Calculations on WMoS$_4$ [Pmmn] with LDA (remark: doubtful: it includes the strain energy of another functional's geometry) yield an enthalpy of formation of -1.06 eV per atom.
With SevenNet-l3i5 (machine-learned potential), we obtain for HgZnSeSO$_8$ [Pm] an enthalpy of formation of -0.93 eV per atom.
With LDA, we obtain for SbInSe$_2$Te [Cm] an enthalpy of formation of -0.32 eV per atom.
With r2SCAN, we obtain for hexagonal YMn6Sn2Si2Ge2 [P6/mmm] (remark: doubtful: it includes the strain energy of another functional's geometry) an enthalpy of formation of -0.22 eV per atom.
Calculations on WCrN$_2$ [R3] with PBEsol yield an enthalpy of formation of -0.53 eV per atom.
Calculations on a sheet of WCTe [Cmc21] (1 layer) with PBEsol (remark: doubtful: it includes the strain energy of another functional's geometry) yield an enthalpy of formation of 0.57 eV per atom.
Calculations on Na3SI [Pm-3m] with PBE yield an enthalpy of formation of -1.15 eV per atom.
With WC, we obtain for Na$_2$Zn$_3$Te$_4$ [P$\bar{4}$3m] an enthalpy of formation of -0.39 eV per atom.
Calculations on Pb3ZrTi2O9 [Pm] with PBEsol yield an enthalpy of formation of -2.45 eV per atom.
Calculations on Li2AuGa [F-43m] with PBE+rVV10L (remark: doubtful: it includes the strain energy of another functional's geometry) yield an enthalpy of formation of -0.50 eV per atom.
As measured, RhAl (Pm-3m) has a formation enthalpy of -212.7 kJ/mol (powder, direct synthesis calorimetry). Calculations on B2 RhAl [Pm-3m] with PBE yield an enthalpy of formation of -1.05 eV per atom.
As measured, NiSb (P63/mmc) has a formation enthalpy of -68 kJ/mol, or -0.35 eV/atom. With PBE, we obtain for breithauptite (nickel antimonide) an enthalpy of formation of -0.27 eV per atom.
With PBEsol, we obtain for Sr2Fe4P3Br3 [Amm2] an enthalpy of formation of -0.61 eV per atom.
With PBE, we obtain for A15 niobium-germanium [Pm$\bar{3}$n] an enthalpy of formation of -0.30 eV per atom.
With MS2, we obtain for Hf$_2$Ta$_3$ [C2/m] (remark: doubtful: it includes the strain energy of another functional's geometry) an enthalpy of formation of 0.12 eV per atom.
Calculations on PtHgSn [F-43m] with PET-OMat-S (machine-learned potential) yield an enthalpy of formation of -0.24 eV per atom.
As measured, SiO2 (P3121) has a formation enthalpy of -910.9 kJ/mol (low quartz (α-quartz), 298 K). Calculations on alpha-quartz SiO2 [P3121] with PBE yield an enthalpy of formation of -2.80 eV per atom.
Calculations on SnSiO$_4$ [P$\bar{4}$2$_1$m] with r2SCAN (remark: doubtful: it includes the strain energy of another functional's geometry) yield an enthalpy of formation of -2.31 eV per atom.
Calculations on Ru$_3$IrO$_8$ [P2/m] with LDA (remark: doubtful: it includes the strain energy of another functional's geometry) yield an enthalpy of formation of -1.35 eV per atom.
Calculations on a sheet of WMoTe2Se2 with PBE (remark: doubtful: it includes the strain energy of another functional's geometry) yield an enthalpy of formation of -0.35 eV per atom.
Calculations on GaAlNAs [Pmc2$_1$] with PW91 (remark: doubtful: it includes the strain energy of another functional's geometry) yield an enthalpy of formation of -0.47 eV per atom.
With PBE, we obtain for Cd4Te3Se [P63mc] an enthalpy of formation of -0.50 eV per atom.
With r2SCAN, we obtain for InGa$_5$Al$_2$P$_6$Sb$_2$ [Fmm2] an enthalpy of formation of -0.43 eV per atom.
Calculations on TaVO$_5$ [P2$_1$/m] with PBE yield an enthalpy of formation of -2.54 eV per atom.